ordered NbMoS0.5Se3.5 (space group P3m1), neutral v_Se (site 4 of 7), 36-atom supercell, elemental reference states by rev-vdW-DF2 → formation energy 2.6 eV
cadmium mercury zinc telluride (CdHgZnTe3) (space group Imm2), (100) face, t_film = 6.7 Å by HSE06@PBE → calculated band gap 1.8 eV
ordered TiTa0.5Nb0.5Ru2 (space group R-3m), W_Nb, 1 of 4 replaced by LDA → density of states within about 0.4 eV of the Fermi level 1.158 states/eV per atom
argutite (GeO2), (110) face, t_film = 12.5 Å by PBE → electron affinity 6.1 eV
SbVS4 (space group P2/m), atomically thin sheet, 1L nanosheet by LDA (remark: doubtful) → cleavage energy 0.4 J/m²
ordered WS0.75Te1.25 (space group Cm), Sb_Te (site 2 of 5), 10% Sb doping by rev-vdW-DF2 → lattice constant a 27.52 Å, lattice constant b 3.404 Å, lattice constant c 5.887 Å, mean distance from the doped site to its 3 nearest neighbours 2.785 Å, change in volume per atom -0.293 %
indium aluminum oxide (InAlO3) (space group R3c), (11-20) face, t_film = 7.8 Å by PBE → electron affinity 4.8 eV
molybdenum phosphide (MoP2) (space group C2/m), (100) face, t_film = 11.1 Å by r2SCAN → density of states within about 0.2 eV of the Fermi level 0.329 states/eV per atom
indium telluride (InTe), I_Te in a sheet, 12.5% I doping by HSE03 (remark: doubtful) → work function 3.9 eV
Ni-Ru compound NiRu (space group P4/mmm), (101) face, t_film = 4.2 Å by PBE → mean distance to the nearest neighbour 2.480 Å, distance between the film's outermost nuclei 2.099 Å, shortest distance between two atoms 2.419 Å
lithium indium oxide (LiInO2) (space group I4_1/amd), (100) face, t_film = 4.3 Å by PBE → calculated smallest direct gap 2.072 eV
ordered Ta0.5Nb0.5Cr2 (space group F-43m), substitutional vanadium on the Ta site, 1 of 4 replaced by PBEsol → density of states within about 0.4 eV of the Fermi level 0.998 states/eV per atom
ordered Ta0.5Nb0.5WO4 (010) (space group Cmm2), t_film = 3.5 Å by PET-OMAD-S (machine-learned potential) → surface energy 1.3 J/m²
TiO2(B), (001) face, t_film = 18.8 Å by PBEsol → electron affinity 4.4 eV [measured: TiO2 (rutile, P42/mnm): electron affinity = 3.9 eV (approximate)]
ordered Mg0.5Zn0.5O (space group R-3m) by HSE06+D3(BJ) → calculated widest gap near the Fermi level 4.416 eV, calculated gap between filled and empty levels 4.416 eV [measured: Mg0.5Zn0.5O (alloy, P63mc): band gap = 4.5 eV (film)]
iridium nickel silicide (Ir2NiSi6) (space group Immm) by RPBE (remark: doubtful: it includes the strain energy of another functional's geometry) → formation energy -0.4 eV per atom